First-principles data

## LaIrAl$_{2}$ intermetallic [No. 160], (11$\bar{2}$0) facet, film thickness 4.4 Å
vdW-DF3-opt2 results
calculated band gap: 0.00 eV

## SrCa$_{5}$SSe$_{3}$Te$_{2}$ [No. 8]
SG4 results
calculated band gap: 1.48 eV

## La$_{2}$ZnVO$_{6}$ (lanthanum zinc vanadium oxide) [No. 148], (11$\bar{2}$0) facet, film thickness 8.4 Å
HSE12 results
calculated band gap: 3.79 eV

## ordered Mg$_{0.2}$Cd$_{0.2}$Zn$_{0.6}$Te [No. 160]
HSE12s results
calculated band gap: 1.98 eV

## Hf3N [P6322], (11-20) surface, 5.5 Å film
HSE06 hybrid DFT results
calculated band gap: 0.00 eV

## HfPtPd$_{2}$ intermetallic [No. 139], (100) facet, film thickness 4.0 Å
r2SCAN+D3(BJ) results
calculated band gap: 0.00 eV

## (10$\bar{1}$0) Sc$_{3}$As$_{2}$S surface [No. 164], film thickness 6.5 Å
HSE06 hybrid DFT results
calculated band gap: 0.00 eV

## ScNbO$_{4}$ (scandium niobium oxide) [No. 15], (010) facet, film thickness 5.2 Å
HISS results
remark: doubtful: the cells may differ in a second way, such as a distortion that only some of them made, so their differences needn't come from the stated change
calculated band gap: 5.98 eV
measured: bulk ScNbO4 (monoclinic wolframite-type, P2/c): band gap 4.8 eV (powder, UV-vis diffuse reflectance)

## HfTaGaC [P-3m1]
HSE06 hybrid DFT results
calculated band gap: 0.00 eV

## Sc$_{2}$CuGe$_{2}$ (scandium copper germanide) [No. 12], (010) facet, film thickness 8.1 Å
HSE06 hybrid DFT results
calculated band gap: 0.00 eV

## BaNiGa$_{2}$ intermetallic [No. 166], (11$\bar{2}$0) facet, film thickness 10.4 Å
r2SCAN meta-GGA results
calculated band gap: 0.00 eV

## Zr$_{4}$Ru intermetallic [No. 87], (100) facet, film thickness 11.7 Å
HSE06 hybrid DFT results
calculated band gap: 0.00 eV

## PdCu5Zn6 [Cmmm], (010) surface, 11.4 Å film
r2SCAN meta-GGA results
calculated band gap: 0.00 eV

## SnSSe [C2/m]
rVV10 results
calculated band gap: 0.56 eV
measured: SnSSe (alloy, P-3m1): band gap 1.59 eV (nanostructure, diffuse reflectance)

## (010) ordered Sc$_{0.5}$Ga$_{0.5}$N surface [No. 8], film thickness 6.7 Å
HSE06 hybrid DFT results
calculated band gap: 2.73 eV

## Li$_{3}$YAs$_{2}$ (lithium yttrium arsenide), slab model of the (10$\bar{1}$0) surface, thickness: approx. 11 Å, indexing: ordered cell, substitution: Ag for outermost Li
HSE06 hybrid DFT results
calculated band gap: 0.56 eV

## Co$_{2}$AgAl$_{3}$ intermetallic [No. 123]
PBEsol+DMFT results
calculated band gap: 0.00 eV

## ScGaAl intermetallic [No. 62], (100) facet, film thickness 9.9 Å
HSE06 hybrid DFT results
calculated band gap: 0.00 eV

## Mg2PdGa3 [P63/mmc]
HSE06 hybrid DFT results
calculated band gap: 0.00 eV

## Ca$_{3}$HfZr$_{2}$N$_{6}$ (calcium hafnium zirconium nitride) [No. 12], (100) facet, film thickness 14.1 Å
r2SCAN meta-GGA results
calculated band gap: 0.92 eV

## BaSeS [Cc]
HSE06@PBE results
calculated band gap: 1.90 eV

## Ag$_{8}$Cu intermetallic, slab model of the (001) surface, ~11 Å slab cut parallel to the {311} planes of the cubic parent structure
AM05 results
calculated band gap: 0.00 eV

## (001) gamma-MnO$_{2}$ surface [No. 12], film thickness 10.5 Å
DFT-LDA results
remark: not the ground state; doubtful: the gap is so narrow that the bands may be crossed or inverted
calculated band gap: 0.03 eV
measured: bulk MnO2 (β): band gap 0.26 eV (thermal gap from intrinsic conduction, intrinsic conductivity vs temperature)

## OsTlO3 [R-3], (11-20) surface, 5.4 Å film
HISS results
calculated band gap: 0.52 eV